{"formula": "Cu4(SO4)Te", "sg": "P213", "xc": "MS2", "volume [A^3/atom]": 13.5}
{"formula": "tetragonal Nd₄SbTe₃", "sg": "No. 139", "xc": "r2SCAN+rVV10", "volume [A^3/atom]": 32.0}
{"formula": "hexagonal BaSnGe₃O₉", "sg": "No. 188", "xc": "r2SCANh", "volume [A^3/atom]": 15.2, "measured": "volume 15.04 Å³/atom (diffraction)"}
{"formula": "tetragonal lithium gadolinium uranium fluoride (LiGdUF₈)", "sg": "No. 82", "xc": "r2SCAN+U", "volume [A^3/atom]": 14.1}
{"formula": "orthorhombic Sc-Zr-Co-In compound Sc₂Zr₂Co₂In₅", "sg": "No. 55", "xc": "DFT-r2SCAN", "volume [A^3/atom]": 20.2}
{"formula": "tetragonal Hg₂SiSe₄", "sg": "No. 121", "xc": "r2SCAN+rVV10", "volume [A^3/atom]": 27.4}
{"formula": "tetragonal Li₂CaGeO₄", "sg": "No. 121", "xc": "r2SCAN+rVV10", "volume [A^3/atom]": 10.7, "measured": "volume 10.89 Å³/atom (diffraction)"}
{"formula": "tetragonal Cu₃AsO₄", "sg": "No. 121", "xc": "DFT-r2SCAN", "volume [A^3/atom]": 12.0}
{"formula": "monoclinic LaTaO₄", "sg": "No. 14", "xc": "DFT-HSE06", "volume [A^3/atom]": 13.6, "measured": "volume 13.59 Å³/atom (diffraction)"}
{"formula": "Hf2Ni21B6", "sg": "Fm-3m", "xc": "DFT-r2SCAN", "volume [A^3/atom]": 9.9}
{"formula": "rhombohedral Ba₂PCl", "sg": "No. 166", "xc": "DFT-r2SCAN", "volume [A^3/atom]": 35.6, "measured": "volume 35.15 Å³/atom (diffraction)"}
{"formula": "tetragonal calcium bismuth oxide (Ca₇Bi₃O₂)", "sg": "No. 139", "xc": "r2SCAN+rVV10", "volume [A^3/atom]": 24.8}
{"formula": "cubic erbium thallium nitride (Er₃TlN)", "sg": "No. 221", "xc": "DFT-r2SCAN", "volume [A^3/atom]": 21.1}
{"formula": "orthorhombic calcium lanthanum germanide (Ca₃LaGe₂)", "sg": "No. 26", "xc": "DFT-PBEsol", "volume [A^3/atom]": 27.5}
{"formula": "monoclinic lanthanum neodymium gallium oxide (LaNd₃Ga₄O₁₂)", "sg": "No. 6", "xc": "DFT-r2SCAN", "volume [A^3/atom]": 11.6}
{"formula": "rhombohedral magnesium hafnium oxide (MgHfO₃)", "sg": "No. 148", "xc": "DFT-HSE06", "volume [A^3/atom]": 11.5}
{"formula": "tetragonal Li₂EuSiSe₄", "sg": "No. 121", "xc": "DFT-r2SCAN", "volume [A^3/atom]": 23.2}
{"formula": "tetragonal titanium antimonide (TiSb₂)", "sg": "No. 140", "xc": "DFT-r2SCAN", "volume [A^3/atom]": 21.7, "measured": "volume 21.51 Å³/atom (293 K, diffraction)"}
{"formula": "trigonal AlGeO₃", "sg": "No. 162", "xc": "DFT-r2SCAN", "volume [A^3/atom]": 11.7}
{"formula": "Cr3SiB4", "sg": "Pmmm", "xc": "DFT-r2SCAN", "volume [A^3/atom]": 8.3}
{"formula": "monoclinic barium bismuth oxide (BaBi₂O₄)", "sg": "No. 12", "xc": "DFT-HSE06", "volume [A^3/atom]": 22.6}
{"formula": "orthorhombic Ho-Ir-Al compound Ho₂Ir₂Al", "sg": "No. 71", "xc": "DFT-r2SCAN", "volume [A^3/atom]": 19.8}
{"formula": "cubic Mo-Zn compound MoZn₇", "sg": "No. 225", "xc": "DFT-r2SCAN", "volume [A^3/atom]": 14.3}
{"formula": "tetragonal neodymium cobalt silicide (NdCoSi)", "sg": "No. 129", "case": "spin polarization neglected", "xc": "DFT-r2SCAN", "volume [A^3/atom]": 19.5}
{"formula": "hexagonal Er-Zn-In compound ErZnIn", "sg": "No. 194", "xc": "DFT-r2SCAN", "volume [A^3/atom]": 21.9}
{"formula": "orthorhombic ordered Mg₀.₅Zn₀.₅S", "sg": "No. 33", "xc": "B3LYP", "volume [A^3/atom]": 22.0}
{"formula": "hcp Li", "sg": "No. 194", "xc": "DFT-r2SCAN", "volume [A^3/atom]": 21.0, "measured": "volume 21.34 Å³/atom (78 K, diffraction)"}
{"formula": "orthorhombic Ti₄BN₃", "sg": "No. 63", "xc": "DFT-r2SCAN", "volume [A^3/atom]": 9.8}
{"formula": "orthorhombic Zr₄CN", "sg": "No. 74", "xc": "DFT-PBEsol", "volume [A^3/atom]": 16.4}
{"formula": "monoclinic tin sulfide (Sn₃S₄)", "sg": "No. 12", "xc": "r2SCAN+rVV10", "volume [A^3/atom]": 24.2}
{"formula": "monoclinic Ba-La-Ir compound BaLa₈Ir₅", "sg": "No. 12", "xc": "DFT-r2SCAN", "volume [A^3/atom]": 33.9}
{"formula": "monoclinic ordered SiTe₀.₅S₀.₅", "sg": "No. 11", "xc": "DFT-r2SCAN", "volume [A^3/atom]": 23.6}